With PBE+D3(BJ), we obtain for ZnCu3O4 (space group I4mm, #107) a cell volume per atom of 11.8 A^3/atom. With PBEsol, we obtain for CoPt3Ni4Si8 (space group Pm, #6) a cell volume per atom of 13.0 A^3/atom. Calculations on CuPt-ordered InGaAs2 (space group R3m) with MACE-MPA-0 (machine-learned potential) yield a cell volume per atom of 26.8 A^3/atom. With r2SCAN, we obtain for CsMnSb (space group P4/nmm) a cell volume per atom of 34.5 A^3/atom. In experiments on NiSb (P63/mmc), the volume is 17.28 Å³/atom (diffraction). Calculations on NiSb (space group F-43m, #216) with PBEsol yield a cell volume per atom of 22.2 A^3/atom. Calculations on ScInO3 (space group R3c) (-1.2% biaxial strain in the (0001) plane) with PET-MAD-S 1.6 (machine-learned potential) yield a cell volume per atom of 12.1 A^3/atom. With r2SCAN, we obtain for YLuTa2O8 (space group C2, #5) (+2.4% isotropic strain within the (001) plane) a cell volume per atom of 12.4 A^3/atom. Calculations on FePtNi2 (space group R-3m, #166) with EAM (force field) yield a cell volume per atom of 11.9 A^3/atom.